Relaxed structures from a DFT study of Ni on Ba's site in BaTiO3 (R3m)

They can include metastable forms and reference structures, such as a clean host or a free molecule. Learned potentials proposed many of the starting structures, and made any amorphous part.

A periodic cell (Ba11NiO36Ti12), relaxed in r2SCAN with forces of up to 0.15 eV/Å left:
60
Lattice="-5.6797 6.5584 -4.6628 2.8399 8.198 4.6628 5.6797 6.5584 -4.6628" pbc="T T T"
Ba 0.006 9.865 -6.979
O 2.796 9.875 -6.957
O -2.876 9.781 -6.878
O -1.456 12.297 -6.889
O -0.02 14.786 -6.892
O 1.461 17.281 -6.883
O 1.39 12.319 -6.832
Ti -0.02 13.126 -6.011
Ti -2.81 8.22 -5.842
Ba -0.018 6.546 -4.653
O -3.038 6.556 -4.576
O 2.782 6.553 -4.606
O -1.441 8.984 -4.556
O 1.369 9.025 -4.558
O 4.23 9.072 -4.607
O -0.031 11.409 -4.571
Ba -2.848 11.481 -4.634
Ba 2.833 11.474 -4.647
O 1.48 14.001 -4.571
O 4.245 13.981 -4.567
Ba 0.006 16.384 -4.621
O 2.868 16.439 -4.563
O -1.446 13.955 -4.535
Ti 0.02 9.802 -3.559
Ti 5.659 9.752 -3.609
Ti 2.89 14.758 -3.553
Ti -2.809 4.868 -3.46
Ba 0.177 13.022 -2.459
Ba 0.02 3.242 -2.297
O -1.441 5.765 -2.276
Ba -2.879 8.184 -2.327
Ba 2.851 8.184 -2.33
Ba 5.726 13.111 -2.307
O 1.366 5.766 -2.233
O -0.013 8.178 -2.221
O 1.463 10.65 -2.227
O -1.454 10.713 -2.218
O 4.244 10.673 -2.222
O 2.877 13.098 -2.242
O 1.359 15.586 -2.216
O 4.258 15.605 -2.236
O -2.826 13.228 -2.093
O -1.501 15.516 -2.088
Ti 0.018 6.531 -1.213
Ti -2.844 11.43 -1.186
Ti 2.917 11.462 -1.209
Ti 5.737 16.307 -1.202
Ni -1.734 14.122 -0.823
Ba 0.019 9.847 0.008
O 1.399 2.559 0.108
O -0.042 4.925 0.076
O 1.453 7.379 0.116
O 2.867 9.824 0.127
O 1.344 12.346 0.09
O 4.249 12.316 0.096
O 7.008 12.265 0.115
O -1.508 12.475 0.082
Ti 2.854 8.191 1.113
Ti 5.748 13.152 1.066
O 1.327 9.08 2.359

A periodic cell (Ba11NiO36Ti12, atomic moments summing to 1.9 μB), relaxed in r2SCAN with forces of up to 0.13 eV/Å left:
60
Lattice="-5.6797 6.5584 -4.6628 2.8399 8.198 4.6628 5.6797 6.5584 -4.6628" pbc="T T T"
Ba 0.01 9.849 -6.973
O -2.852 9.814 -6.893
O 2.821 9.869 -6.943
O -1.444 12.307 -6.891
O 1.393 12.319 -6.856
O -0.009 14.781 -6.895
O 1.471 17.282 -6.89
Ti -0.011 13.119 -5.997
O -3.036 6.531 -4.634
Ba -0.007 6.542 -4.65
O 2.798 6.557 -4.601
O -1.436 8.985 -4.564
O 1.372 9.033 -4.559
O 4.242 9.058 -4.597
O -0.021 11.425 -4.566
Ba -2.836 11.479 -4.633
Ba 2.847 11.469 -4.647
O 1.467 13.976 -4.563
O 4.238 13.97 -4.568
Ba 0.011 16.389 -4.642
O 2.853 16.418 -4.575
O -1.447 13.967 -4.549
Ti 5.664 9.748 -3.608
Ti 0.025 9.817 -3.554
Ti 2.876 14.728 -3.549
Ba 0.097 13.06 -2.395
Ba 0.015 3.262 -2.303
O -1.437 5.772 -2.284
Ba -2.868 8.175 -2.341
Ba 2.847 8.187 -2.336
Ba 5.718 13.102 -2.309
O 1.375 5.768 -2.232
O -0.008 8.178 -2.222
O -1.449 10.699 -2.22
O 1.449 10.668 -2.239
O 4.233 10.676 -2.229
O 2.855 13.109 -2.247
O 1.366 15.596 -2.23
O 4.274 15.604 -2.237
O -2.772 13.229 -2.089
Ti 0.016 6.528 -1.22
Ti -2.829 11.403 -1.17
Ti 2.899 11.463 -1.214
Ti 5.743 16.287 -1.189
Ti 0.028 16.426 -1.205
Ni -1.965 14.263 -0.643
Ba 0.012 9.826 0.011
O 1.399 2.536 0.096
O -0.028 4.916 0.076
O 1.456 7.375 0.12
O 2.848 9.83 0.098
O 1.357 12.334 0.087
O 4.265 12.312 0.091
O 7.035 12.288 0.105
O -1.481 12.386 0.125
Ti 2.862 8.206 1.105
Ti 5.752 13.136 1.076
Ti 0.025 13.026 1.199
O 1.355 9.063 2.381
O 4.195 9.037 2.495

A periodic cell (Ba11NiO36Ti12, charge -2), relaxed in r2SCAN:
60
Lattice="-5.6797 6.5584 -4.6628 2.8399 8.198 4.6628 5.6797 6.5584 -4.6628" pbc="T T T"
O -2.886 9.739 -6.877
O 2.834 9.767 -6.88
O -1.433 12.224 -6.891
O 1.41 12.265 -6.885
O -0.032 14.729 -6.873
O 1.456 17.18 -6.897
Ti -0.054 13.098 -5.944
O -2.804 6.51 -4.572
Ba -0.006 6.526 -4.63
O 1.344 8.989 -4.563
O -0.012 11.413 -4.565
Ba 2.819 11.477 -4.644
O -1.456 13.868 -4.645
O 1.433 13.93 -4.567
O 4.243 13.919 -4.565
Ba 0.004 16.378 -4.643
O 1.377 18.802 -4.586
O 2.802 6.523 -4.543
O -1.44 9.005 -4.545
O 4.139 9.106 -4.489
O 2.85 16.341 -4.55
Ti 5.619 9.747 -3.55
Ti -0.032 9.799 -3.55
Ti 2.807 14.761 -3.518
Ba -0.041 3.442 -2.385
O -1.242 15.382 -2.384
Ba -2.881 8.168 -2.305
Ba 2.82 8.165 -2.291
O -2.842 13.026 -2.293
Ba 0.012 13.049 -2.321
Ba 5.688 13.093 -2.306
Ba 2.833 18.017 -2.323
O -1.411 5.767 -2.211
O 1.389 5.761 -2.207
O -0.018 8.182 -2.224
O -1.437 10.646 -2.218
O 1.459 10.631 -2.221
O 4.242 10.649 -2.189
O 2.846 13.056 -2.226
O 1.478 15.545 -2.237
O 4.318 15.543 -2.233
Ti -0.018 6.575 -1.174
Ti -2.852 11.501 -1.229
Ti 2.835 11.457 -1.199
Ti -0.035 16.344 -1.195
Ti 5.705 16.368 -1.179
Ba 2.805 4.887 0.014
Ba -0.002 9.825 0.041
O 1.296 2.357 0.075
O -0.004 4.853 0.117
O 1.401 7.379 0.112
O -1.403 12.253 0.094
O 1.376 12.292 0.085
O 4.284 12.309 0.104
O 2.844 9.8 0.154
Ti 5.759 13.145 1.072
Ti -0.121 13.152 1.083
Ti 2.873 8.168 1.175
O 1.456 8.996 2.533
Ni 3.162 9.168 3.582

A periodic cell (Ba11NiO36Ti12, charge -1, atomic moments summing to 1 μB), relaxed in r2SCAN with forces of up to 0.15 eV/Å left:
60
Lattice="-5.6797 6.5584 -4.6628 2.8399 8.198 4.6628 5.6797 6.5584 -4.6628" pbc="T T T"
O -2.86 9.745 -6.878
O 2.858 9.765 -6.885
O -1.427 12.245 -6.88
O 1.42 12.248 -6.889
O 1.432 17.176 -6.891
O -0.001 14.715 -6.843
Ti -0.012 13.081 -5.974
Ba 2.842 11.435 -4.65
O -2.799 6.502 -4.564
O 2.79 6.502 -4.562
O -1.401 8.997 -4.565
O 1.402 9.001 -4.561
O -0.007 11.417 -4.564
O -1.456 13.923 -4.564
O 1.451 13.902 -4.567
O 4.247 13.912 -4.556
Ba -0.019 16.372 -4.627
O 1.391 18.795 -4.581
O -4.253 8.938 -4.532
O 4.276 8.936 -4.532
O 2.835 16.322 -4.546
Ti -0.017 9.821 -3.561
Ti 2.814 14.724 -3.569
Ti 5.666 9.795 -3.514
Ba -2.856 8.166 -2.316
Ba 2.854 8.157 -2.321
O -2.851 13.012 -2.294
Ba -0.028 13.1 -2.314
Ba 5.693 13.094 -2.3
Ba 2.836 18.004 -2.329
O -1.397 5.753 -2.217
O 1.391 5.755 -2.217
O 0.001 8.166 -2.223
O -1.442 10.635 -2.236
O 1.445 10.641 -2.238
O 4.245 10.622 -2.249
O 2.847 13.056 -2.237
O -1.451 15.507 -2.183
O 1.384 15.542 -2.239
O 4.305 15.556 -2.222
Ti -0.012 6.563 -1.225
Ti -2.85 11.515 -1.232
Ti 2.82 11.466 -1.222
Ti -0.035 16.359 -1.202
Ti 5.682 16.365 -1.214
Ni 0.017 1.217 -0.736
Ba 2.819 4.883 0.004
Ba -0.012 9.823 0.026
Ba 2.829 14.737 0.006
O 0.001 4.82 0.109
O 1.426 7.379 0.116
O 2.833 9.786 0.113
O -1.399 12.242 0.08
O 1.389 12.283 0.062
O 4.295 12.286 0.078
Ti 2.838 8.16 1.121
Ti -0.115 13.147 1.061
Ti 5.767 13.144 1.053
Ba 2.835 11.619 2.229
O 1.444 8.97 2.486

A periodic cell (Ba11NiO36Ti12, charge +1, atomic moments summing to 1 μB), relaxed in r2SCAN with forces of up to 0.15 eV/Å left:
60
Lattice="-5.6797 6.5584 -4.6628 2.8399 8.198 4.6628 5.6797 6.5584 -4.6628" pbc="T T T"
Ba 0.011 9.862 -6.966
O 2.792 9.877 -6.981
O -2.88 9.802 -6.905
O -1.45 12.297 -6.895
O -0.015 14.784 -6.897
O 1.466 17.292 -6.89
O 1.398 12.323 -6.841
Ti -0.01 13.12 -6.015
Ti -2.771 8.273 -5.838
O -3.122 6.538 -4.649
Ba 0.006 6.539 -4.645
O 2.794 6.55 -4.613
O -1.457 8.965 -4.568
O 1.368 9.025 -4.562
O 4.236 9.063 -4.614
O -0.023 11.404 -4.567
Ba -2.827 11.478 -4.628
Ba 2.852 11.465 -4.645
O 1.483 13.996 -4.564
O 4.243 13.978 -4.569
Ba 0.024 16.374 -4.636
O 2.875 16.451 -4.57
Ti 5.664 9.742 -3.614
Ti 0.057 9.816 -3.533
Ti 2.901 14.707 -3.527
Ti -2.78 4.831 -3.409
Ba 0.157 13.026 -2.446
Ba 0.011 3.258 -2.287
O -1.456 5.771 -2.307
Ba -2.873 8.181 -2.319
Ba 2.856 8.182 -2.347
O 2.868 13.111 -2.259
Ba 5.716 13.098 -2.305
O 1.367 5.767 -2.232
O -0.015 8.174 -2.223
O 1.451 10.648 -2.243
O -1.455 10.72 -2.213
O 4.232 10.676 -2.222
O 1.343 15.592 -2.212
O 4.261 15.603 -2.237
O -1.541 15.534 -2.076
O -2.771 13.278 -2.044
Ti 0.036 6.532 -1.207
Ti 2.926 11.465 -1.199
Ti 5.747 16.257 -1.175
Ti -2.842 11.361 -1.146
Ni -1.807 14.173 -0.787
Ba 0.018 9.831 0.008
O 1.403 2.559 0.102
O -0.038 4.927 0.068
O 1.453 7.371 0.116
O 4.225 7.41 0.133
O 2.864 9.836 0.114
O 4.245 12.309 0.085
O 7.009 12.27 0.107
O 1.329 12.352 0.072
O -1.545 12.517 0.088
Ti 2.847 8.22 1.089
Ti 5.759 13.13 1.079
O 1.332 9.068 2.357

A periodic cell (Ba11NiO36Ti12, charge +1, atomic moments summing to 2.8 μB), relaxed in r2SCAN with forces of up to 0.15 eV/Å left:
60
Lattice="-5.6797 6.5584 -4.6628 2.8399 8.198 4.6628 5.6797 6.5584 -4.6628" pbc="T T T"
Ba 0.026 9.859 -6.973
O 2.799 9.88 -6.986
O -2.876 9.796 -6.91
O -1.445 12.292 -6.897
O 1.394 12.32 -6.856
O -0.014 14.778 -6.9
O 1.454 17.275 -6.898
Ti -0.004 13.119 -6.004
Ti -2.742 8.265 -5.824
Ba 0.011 6.546 -4.642
O -3.079 6.555 -4.63
O 2.802 6.552 -4.609
O -1.453 8.974 -4.578
O 1.373 9.032 -4.562
O 4.238 9.058 -4.613
O -0.018 11.417 -4.562
Ba -2.826 11.475 -4.628
Ba 2.855 11.469 -4.642
O 1.472 13.989 -4.565
O 4.235 13.975 -4.571
Ba 0.017 16.376 -4.633
O 2.868 16.454 -4.575
Ti 5.669 9.744 -3.613
Ti 0.075 9.837 -3.521
Ti 2.887 14.706 -3.529
Ti -2.753 4.846 -3.413
Ba 0.112 13.054 -2.406
Ba 0.023 3.248 -2.288
O -1.449 5.764 -2.304
Ba -2.865 8.179 -2.322
Ba 2.861 8.184 -2.344
O 2.856 13.112 -2.259
Ba 5.71 13.095 -2.308
O 1.372 5.764 -2.234
O -0.012 8.171 -2.224
O -1.459 10.706 -2.223
O 1.436 10.651 -2.246
O 4.221 10.676 -2.224
O 1.361 15.593 -2.222
O 4.27 15.602 -2.236
O -2.806 13.249 -2.084
O -1.51 15.487 -2.093
Ti 0.047 6.537 -1.203
Ti -2.85 11.365 -1.172
Ti 2.922 11.469 -1.192
Ti 5.748 16.261 -1.175
Ni -1.964 14.261 -0.665
Ba 0.011 9.834 0.015
O -1.51 12.521 0.039
O 1.394 2.539 0.092
O -0.033 4.921 0.068
O 1.441 7.37 0.105
O 4.22 7.404 0.117
O 2.858 9.832 0.115
O 1.347 12.345 0.072
O 4.25 12.309 0.08
O 7.025 12.282 0.104
Ti 2.845 8.198 1.086
Ti 5.763 13.127 1.084
O 1.347 9.063 2.371

A periodic cell (Ba11NiO36Ti12, charge +1, atomic moments summing to 1 μB), relaxed in r2SCAN with forces of up to 0.17 eV/Å left:
60
Lattice="-5.6797 6.5584 -4.6628 2.8399 8.198 4.6628 5.6797 6.5584 -4.6628" pbc="T T T"
O -2.796 9.871 -6.962
Ba -0.032 9.864 -6.967
O 2.873 9.789 -6.925
O 1.446 12.283 -6.902
O 0.007 14.776 -6.886
O 1.471 17.281 -6.866
O -1.399 12.313 -6.825
Ti 0.008 13.113 -6.003
Ti -2.999 8.11 -5.753
Ti 2.753 8.262 -5.847
Ba -0.014 6.546 -4.633
O -2.787 6.565 -4.621
O -4.232 9.044 -4.611
O -1.375 9.04 -4.556
O 1.456 8.962 -4.601
O 4.261 9.089 -4.565
O 0.033 11.421 -4.555
Ba 2.807 11.486 -4.638
O 4.274 13.929 -4.647
O 1.452 13.976 -4.575
O 2.834 16.448 -4.592
O 1.563 19.046 -4.596
O -1.453 13.954 -4.525
Ti 5.615 9.756 -3.581
Ti -0.068 9.86 -3.536
Ti 2.746 4.848 -3.381
Ti 2.692 14.73 -3.424
Ba 5.505 13.002 -2.435
Ba -0.035 3.27 -2.289
O -1.373 5.757 -2.252
O 1.475 5.756 -2.325
Ba -2.887 8.176 -2.317
Ba 2.848 8.171 -2.329
O -1.432 10.701 -2.262
Ba -0.045 13.119 -2.294
O 2.815 13.122 -2.282
O -1.328 15.639 -2.291
O 1.469 15.578 -2.283
O 0.018 8.176 -2.241
O 1.441 10.661 -2.223
O 4.213 10.657 -2.233
O 4.34 15.569 -2.248
Ti -0.126 6.609 -1.178
Ti 2.772 11.426 -1.185
Ti -2.859 11.364 -1.12
Ni 7.472 14.154 -0.809
Ba 2.805 4.928 0.042
Ba -0.013 9.811 0.034
Ba 5.653 9.836 0.029
O 5.952 14.711 0.002
O 0.019 4.866 0.068
O 1.459 7.402 0.135
O 2.814 9.851 0.105
O -1.32 12.259 0.087
O 1.429 12.324 0.073
O 4.34 12.336 0.072
Ti 2.84 8.202 1.093
Ti -0.071 13.119 1.075
O 2.781 6.721 2.599
O 1.538 8.977 2.586

A periodic cell (Ba11NiO36Ti12, charge +1, atomic moments summing to 2.8 μB), relaxed in r2SCAN with forces of up to 0.24 eV/Å left:
60
Lattice="-5.6797 6.5584 -4.6628 2.8399 8.198 4.6628 5.6797 6.5584 -4.6628" pbc="T T T"
O -2.793 9.87 -6.968
Ba -0.032 9.859 -6.976
O 2.872 9.786 -6.923
O 1.434 12.289 -6.91
O 0.009 14.77 -6.893
O 1.471 17.267 -6.884
O -1.396 12.308 -6.848
Ti -0.002 13.118 -5.997
Ti -3 8.118 -5.76
Ti 2.733 8.256 -5.837
Ba -0.02 6.544 -4.629
O 3.077 6.533 -4.631
O -2.801 6.566 -4.619
O -4.231 9.037 -4.611
O -1.381 9.036 -4.564
O 1.448 8.968 -4.598
O 4.266 9.079 -4.568
O 0.027 11.422 -4.561
Ba 2.802 11.488 -4.641
O 4.282 13.924 -4.637
O 1.454 13.975 -4.578
O 2.831 16.455 -4.597
O 1.535 19.057 -4.647
O -1.447 13.951 -4.541
Ti 5.613 9.771 -3.577
Ti -0.072 9.859 -3.541
Ti 2.726 4.855 -3.39
Ti 2.699 14.729 -3.433
Ba 5.542 13.024 -2.401
Ba -0.032 3.262 -2.281
O 1.468 5.746 -2.317
Ba -2.881 8.178 -2.309
Ba 2.85 8.176 -2.317
O -1.427 10.691 -2.27
Ba -0.039 13.115 -2.303
O 2.824 13.121 -2.282
O -1.342 15.631 -2.281
O 1.464 15.571 -2.289
O -1.379 5.751 -2.249
O 0.018 8.171 -2.243
O 1.445 10.66 -2.225
O 4.221 10.659 -2.239
O 4.324 15.568 -2.241
Ti -0.122 6.607 -1.176
Ti -2.853 11.361 -1.151
Ti 2.775 11.432 -1.19
Ni 7.644 14.254 -0.666
Ba 2.803 4.927 0.038
Ba -0.021 9.808 0.039
Ba 5.651 9.843 0.027
O 0.014 4.872 0.083
O 1.459 7.394 0.122
O 2.811 9.849 0.11
O -1.34 12.274 0.089
O 1.417 12.319 0.075
O 4.322 12.336 0.07
Ti 2.846 8.183 1.083
Ti -0.077 13.118 1.08
O 2.813 6.695 2.563
O 1.509 8.928 2.581

A periodic cell (Ba11NiO36Ti12, atomic moments summing to 1.9 μB), relaxed in r2SCAN with forces of up to 0.21 eV/Å left:
60
Lattice="-5.6797 6.5584 -4.6628 2.8399 8.198 4.6628 5.6797 6.5584 -4.6628" pbc="T T T"
O -2.868 9.743 -6.91
Ba -0.053 9.825 -6.947
O 2.849 9.815 -6.928
O -1.392 12.269 -6.869
O 1.439 12.276 -6.934
O 0.02 14.72 -6.875
O 1.47 17.259 -6.903
Ti -0.047 13.121 -5.948
Ti -3.027 8.223 -5.766
Ba -0.05 6.564 -4.651
O 4.491 8.778 -4.725
Ba 2.8 11.474 -4.651
O -2.79 6.517 -4.593
O 1.541 8.927 -4.632
O -1.358 8.999 -4.595
O 0.041 11.411 -4.597
O 1.461 13.912 -4.601
O 2.866 16.333 -4.595
O -4.136 9.04 -4.538
O -1.422 13.916 -4.539
O 1.441 18.698 -4.54
Ti 5.613 9.808 -3.564
Ti -3.02 5 -3.53
Ti -0.122 9.897 -3.486
Ti 2.685 14.792 -3.489
O 1.51 5.733 -2.433
Ba 2.853 8.164 -2.384
O 4.297 10.559 -2.427
Ba 5.62 13.082 -2.37
O -1.384 5.738 -2.29
Ba -2.879 8.218 -2.29
O 0.027 8.163 -2.275
O 1.458 10.639 -2.275
O -1.391 10.674 -2.334
Ba -0.09 13.144 -2.29
O 2.852 13.06 -2.294
O 1.391 15.511 -2.334
O 4.261 15.547 -2.254
Ti -0.117 6.6 -1.204
Ti 2.709 11.522 -1.194
Ti 5.571 16.447 -1.242
Ti -2.982 11.569 -1.095
O 6.028 14.636 -0.063
O 0.03 4.814 -0.005
Ba 2.803 4.918 -0.004
O -1.356 7.314 -0.006
O 1.476 7.332 0.022
Ba -0.052 9.837 0.007
O 2.891 9.788 0.019
Ba 5.631 9.83 0.002
O 1.466 12.254 -0.007
O 4.342 12.311 -0.002
O -1.375 12.261 0.078
Ti 2.782 8.205 1.025
Ti 5.647 13.149 1.099
O 1.378 9.021 2.237
Ba 2.815 11.511 2.291
O 2.73 6.696 2.618
O 4.061 9.008 2.62
Ni 2.325 8.449 3.828

A periodic cell (Ba11NiO36Ti12, atomic moments summing to 1.9 μB), relaxed in r2SCAN with forces of up to 0.10 eV/Å left:
60
Lattice="-5.6797 6.5584 -4.6628 2.8399 8.198 4.6628 5.6797 6.5584 -4.6628" pbc="T T T"
Ba -0.002 9.854 -6.986
O -2.853 9.779 -6.879
O 2.856 9.774 -6.886
O -1.417 12.291 -6.873
O 1.423 12.29 -6.879
O 0.005 14.761 -6.876
O 1.471 17.257 -6.879
Ti 0.004 13.111 -6.001
Ti -2.817 8.215 -5.84
O -2.835 6.538 -4.563
Ba -0.001 6.546 -4.645
O 2.845 6.53 -4.562
O -4.27 9.038 -4.56
O -1.408 9.015 -4.564
O 1.414 9.014 -4.573
O 4.288 9.025 -4.566
O 0.004 11.428 -4.556
Ba -2.847 11.465 -4.642
Ba 2.851 11.472 -4.65
O -1.441 13.954 -4.569
O 1.456 13.964 -4.563
O 4.231 13.969 -4.558
Ba 0.007 16.407 -4.643
O 2.846 16.411 -4.568
O 1.405 18.863 -4.568
Ti 5.679 9.763 -3.594
Ti 2.833 14.719 -3.558
Ti 0 9.854 -3.536
Ba 2.857 8.188 -2.358
Ba -0.002 3.293 -2.323
Ba -2.853 8.188 -2.324
Ba -0.002 13.115 -2.32
Ba 5.684 13.098 -2.317
O -1.397 5.758 -2.228
O 1.399 5.762 -2.23
O 0.001 8.18 -2.228
O -1.442 10.692 -2.242
O 1.441 10.667 -2.24
O 4.219 10.677 -2.221
O 2.838 13.113 -2.248
O 1.371 15.59 -2.232
O 4.309 15.586 -2.226
O -2.833 13.194 -2.129
O -1.483 15.542 -2.119
Ti -0.004 6.531 -1.25
Ti -2.849 11.435 -1.16
Ti 2.845 11.486 -1.228
Ti 5.65 16.412 -1.188
Ba -0.003 9.844 0.018
O 0.002 4.891 0.103
O 1.445 7.392 0.103
O 2.839 9.822 0.101
O -1.395 12.302 0.096
O 1.389 12.317 0.089
O 4.292 12.315 0.094
Ti 2.844 8.189 1.017
Ti -0.058 13.152 1.06
Ti 5.736 13.153 1.066
O 1.479 8.978 2.534
Ni 2.831 8.198 3.714

A periodic cell (Ba11NiO36Ti12, charge -2), relaxed in r2SCAN with forces of up to 0.17 eV/Å left:
60
Lattice="-5.6797 6.5584 -4.6628 2.8399 8.198 4.6628 5.6797 6.5584 -4.6628" pbc="T T T"
Ba 0.025 9.838 -6.939
O 2.786 9.755 -6.88
O 1.367 12.257 -6.859
Ti 2.963 8.166 -5.751
Ti -2.745 8.261 -5.826
Ti 0.06 13.065 -5.776
Ni -4.573 7.149 -5.034
Ba -0.003 6.522 -4.583
O 2.742 6.511 -4.577
O -1.501 8.978 -4.596
O 1.33 8.999 -4.559
O 4.167 9.003 -4.591
Ba -2.868 11.444 -4.583
Ba 2.817 11.447 -4.574
O -0.083 11.458 -4.596
O 1.319 13.879 -4.606
O 4.167 13.915 -4.566
O 2.767 16.328 -4.552
Ba -0.018 16.365 -4.59
O -2.839 6.434 -4.518
Ti 2.98 4.978 -3.483
Ti -2.846 4.903 -3.447
Ti 5.691 9.727 -3.372
Ti 0.052 9.773 -3.406
Ti 2.897 14.762 -3.433
Ba -0.006 3.248 -2.258
O 2.778 3.241 -2.254
Ba 2.834 8.146 -2.254
O -0.079 8.2 -2.281
O 1.32 10.616 -2.282
O -2.904 13.039 -2.266
Ba -0.01 13.085 -2.266
O 4.172 15.509 -2.268
O -1.477 5.684 -2.24
O 1.336 5.725 -2.239
O 4.165 5.68 -2.249
Ba -2.856 8.169 -2.242
O 5.614 8.182 -2.204
O -1.522 10.645 -2.23
O 4.165 10.636 -2.237
O 7.003 10.614 -2.244
O 2.767 13.068 -2.242
Ba 5.682 13.086 -2.249
O 1.346 15.537 -2.239
Ti 0.024 6.448 -1.081
Ti -2.8 11.537 -1.115
Ti 2.882 11.47 -1.072
O 1.312 2.491 0.132
O -0.07 4.922 0.067
O 1.324 7.337 0.057
O 4.156 7.34 0.086
Ba -0.022 9.799 0.06
O 2.764 9.798 0.062
O -1.476 12.209 0.067
O 1.356 12.243 0.111
O 4.178 12.246 0.052
O 7.015 12.244 0.098
Ti 2.856 8.166 1.224
O 4.153 8.958 2.326
O 1.323 9 2.399

A periodic cell (Ba11NiO36Ti12, charge -2), relaxed in r2SCAN with forces of up to 0.21 eV/Å left:
60
Lattice="-5.6797 6.5584 -4.6628 2.8399 8.198 4.6628 5.6797 6.5584 -4.6628" pbc="T T T"
O -2.862 9.753 -6.883
O 2.866 9.761 -6.892
O 1.419 12.242 -6.908
O -1.432 12.252 -6.866
O 1.431 17.189 -6.876
O -0.007 14.721 -6.848
Ti 0.021 13.089 -5.942
O -2.794 6.507 -4.576
O 2.793 6.513 -4.563
O -1.41 8.991 -4.573
O 1.396 8.992 -4.575
O -0.011 11.419 -4.572
Ba 2.832 11.447 -4.643
O -1.455 13.93 -4.553
O 1.431 13.886 -4.594
O 4.259 13.892 -4.585
O 2.84 16.326 -4.559
Ba -0.012 16.374 -4.629
O 1.392 18.804 -4.568
O -4.278 8.963 -4.511
O 4.261 8.976 -4.509
Ti -0.013 9.82 -3.547
Ti 5.682 9.77 -3.528
Ti 2.821 14.744 -3.523
Ba 0.008 3.434 -2.441
Ba -2.86 8.168 -2.302
Ba 2.85 8.151 -2.31
O -2.847 13.023 -2.295
Ba -0.012 13.089 -2.312
Ba 5.687 13.079 -2.3
O 1.396 15.529 -2.273
O 4.283 15.533 -2.26
Ba 2.841 18.014 -2.32
O -1.404 5.744 -2.238
O 1.387 5.759 -2.211
O -0.006 8.167 -2.234
O -1.443 10.631 -2.249
O 1.442 10.629 -2.246
O 4.234 10.634 -2.223
O 2.844 13.058 -2.245
O -1.448 15.51 -2.168
Ti -0.031 6.574 -1.201
Ti -2.832 11.513 -1.214
Ti 2.818 11.457 -1.213
Ti -0.01 16.348 -1.199
Ti 5.68 16.353 -1.201
Ba 2.818 4.884 0.006
Ba -0.01 9.819 0.026
Ba 2.835 14.742 -0.001
O -0.008 4.825 0.104
O 1.421 7.379 0.121
O 2.829 9.793 0.125
O -1.398 12.231 0.078
O 1.396 12.279 0.058
O 4.298 12.303 0.085
Ti 2.839 8.148 1.133
Ti 5.778 13.146 1.077
Ti -0.103 13.152 1.076
O 1.44 8.957 2.497
Ni 2.837 9.383 3.812
